{"formula": "spinel MgGa2O4", "sg": "Fd-3m", "xc": "PBE", "bulk modulus [GPa]": 163, "observed": "bulk modulus = 192 GPa (spinel, derived from measured elastic constants)"}
{"formula": "Pt4SiPb3", "sg": "Pm", "xc": "PET-MAD-S 1.6 (machine-learned potential)", "remark": "doubtful: it relaxed to a cell whose proportions differ from the given one's by over 8%", "bulk modulus [GPa]": 74}
{"formula": "tetragonal Fe₆PtAg", "sg": "#123", "xc": "PET-OMat-S (machine-learned potential)", "remark": "doubtful: it relaxed to a cell whose proportions differ from the given one's by over 8%", "bulk modulus [GPa]": 131}
{"formula": "wurtzite indium(III) phosphide", "xc": "LDA", "bulk modulus [GPa]": 71, "observed": "InP (cubic, F-43m): bulk modulus = 71 GPa"}
{"formula": "rhombohedral MnCdC₂O₆", "sg": "#148", "xc": "PET-OMat-S (machine-learned potential)", "bulk modulus [GPa]": 92}
{"formula": "VMoN2", "sg": "R-3m", "xc": "PET-OMat-S (machine-learned potential)", "bulk modulus [GPa]": 295}
{"formula": "orthorhombic PbSiGe₂", "sg": "#25", "xc": "LDA", "bulk modulus [GPa]": 62}
{"formula": "cubic magnesium sulphide (MgS)", "sg": "#225", "case": "lattice parameters set to MgSe values", "xc": "r2SCAN", "bulk modulus [GPa]": 41, "observed": "MgS (Fm-3m): bulk modulus = 78.9 GPa (powder, high-pressure equation of state)"}
{"formula": "tetragonal CrTaC₂", "sg": "#123", "xc": "PBEsol", "bulk modulus [GPa]": 285}
{"formula": "trigonal In₃GaSe₄", "sg": "#156", "xc": "MACE-MPA-0+D3(BJ) (machine-learned potential)", "bulk modulus [GPa]": 28}
{"formula": "SiO2", "sg": "Pna21", "xc": "non-SCC DFTB (tight binding)", "bulk modulus [GPa]": 22, "observed": "SiO2 (amorphous, fused quartz): bulk modulus = 36.5 GPa (approximate)"}
{"formula": "monoclinic PdMnTe₂Se₂", "sg": "#10", "xc": "PET-OMat-S (machine-learned potential)", "bulk modulus [GPa]": 34}
{"formula": "MgCdIn4O8", "sg": "F-43m", "xc": "SevenNet-l3i5 (machine-learned potential)", "bulk modulus [GPa]": 134}
{"formula": "zinc-blende AlAs", "sg": "F-43m", "xc": "PBEsol", "bulk modulus [GPa]": 72, "observed": "bulk modulus = 78 GPa (cubic)"}
{"formula": "tetragonal ScYN₂", "sg": "#123", "xc": "MACE-MPA-0 (machine-learned potential)", "bulk modulus [GPa]": 184}
{"formula": "cubic cuprous sulfide (Cu₂S)", "sg": "#225", "xc": "PBE", "bulk modulus [GPa]": 97}
{"formula": "orthorhombic In₂GaAl₄P₇", "sg": "#44", "xc": "MACE-MPA-0 (machine-learned potential)", "bulk modulus [GPa]": 86}
{"formula": "orthorhombic Ti₂TaCo₆Pt₃", "sg": "#25", "xc": "EAM (force field)", "bulk modulus [GPa]": 201}
{"formula": "trigonal CSi₃", "sg": "#156", "xc": "LDA", "bulk modulus [GPa]": 117}
{"formula": "rhombohedral Ta₂NbCo₉", "sg": "#160", "xc": "MACE-MPA-0 (machine-learned potential)", "bulk modulus [GPa]": 237}
{"formula": "NbIr3", "sg": "Pm-3m", "case": "at 7.5 GPa", "xc": "LDA", "bulk modulus [GPa]": 398}
{"formula": "trigonal In₃ScAl₂N₆", "sg": "#157", "xc": "PET-MAD-S 1.6 (machine-learned potential)", "bulk modulus [GPa]": 163}
{"formula": "monoclinic Cd₆S₃Se₂Te", "sg": "#10", "xc": "PET-OMat-S (machine-learned potential)", "bulk modulus [GPa]": 36}
{"formula": "2H-aluminum nitride", "xc": "PBEsol", "bulk modulus [GPa]": 202, "observed": "bulk modulus = 210 GPa (wurtzite, 300 K)"}